SbSeBr [Pnma] / PET-OMat-S+D3(BJ) (machine-learned potential) (remark: without LO-TO splitting) / top optical phonon 213 cm-1
TaNb2VO8 [No. 10], -1.5% biaxial strain in the (100) plane / GGA-PBEsol / density of states within about 0.4 eV of the Fermi level 0.435 states/eV per atom / spin polarisation near the Fermi level 33.86 % / largest spin moment on one atom 1.660 μB / energy relative to the unstrained cell 3.370 meV/atom / mean in-plane stress, positive in tension -3.209 GPa
C3Si [P3m1] / PBE+D3 / energy of formation 0.40 eV/atom
Pb3S2Te [No. 139], -1% uniaxial strain along [001] / DFT-LDA / lattice constant a 4.285 Å / lattice constant c 17.84 Å / density 8.246 g/cm³ / mean distance to the nearest neighbour 2.895 Å / shortest distance from Pb to its first shell of neighbours 2.847 Å / longest distance from Pb to its first shell of neighbours 3.119 Å
ordered Ge0.3Si0.7 [No. 8], -1% biaxial strain in the (100) plane / PBE0@PBE / calculated smallest direct gap 2.039 eV
Sn3WO8 [No. 47], -0.5% biaxial strain in the (100) plane / PET-OMAD-S (machine-learned potential) / volume 12.0 Å³/atom
tetragonal SiS2 / DFT-LDA / density 2.458 g/cm³ / mean distance to the nearest neighbour 2.132 Å / lattice constant a 5.368 Å / lattice constant c 8.648 Å / mean distance from the Si site to its 4 nearest neighbours 2.132 Å; vs measured: a = 5.42, c = 8.718 Å (X-ray diffraction); SiS2 (orthorhombic, Ibam): density 2.02 g/cm³
MgO [Fm-3m], -2.4% biaxial strain in the (001) plane / GW (G0W0@LDA) / calculated smallest direct gap 7.504 eV; vs measured: unstrained MgO (Fm-3m): band gap 7.7 eV (direct, optical)
ordered Si0.5Ge0.5 [No. 146] / GFN1-xTB (tight binding) / elastic constant C44 41.85 GPa / Poisson's ratio (Hill average) 0.238 / Vickers hardness (empirical estimate) 6.147 GPa / longitudinal speed of sound in a polycrystal 5.460 km/s / transverse speed of sound in a polycrystal 3.203 km/s / elastic Debye temperature 382.7 K
GaInO3 [No. 8], +1.6% uniaxial strain along [001], other dimensions held / r²SCAN / hole mass (harmonic mean over directions) 2.189 m_e / energy relative to the unstrained cell 2.733 meV/atom / uniaxial stress, positive in tension 4.473 GPa
CoCuAl2 [P4/mmm], at 4 GPa / EAM (force field) / lowest optical phonon at the zone centre (negative if imaginary) 162.7 cm⁻¹
CoWGe [No. 189] / GGA-PBEsol / volume 13.1 Å³/atom
Al2Pd3Ti [No. 164], on the lattice of TiNi3Al2 / r²SCAN / density of states within about 0.2 eV of the Fermi level 0.293 states/eV per atom
SnTi2PbO6 [No. 123], at 3 GPa / GGA-PBE / volume 12.2 Å³/atom
Bi2Te3, 2D form, -0.5% biaxial strain in its plane / GGA-PBE / energy relative to the unstrained cell 0.388 meV/atom / mean in-plane stress, positive in tension -0.341 N/m
Ti2ZrHfN4 [No. 47], +1.6% biaxial strain in the (010) plane / GGA-PBEsol (remark: doubtful) / energy relative to the unstrained cell 10.13 meV/atom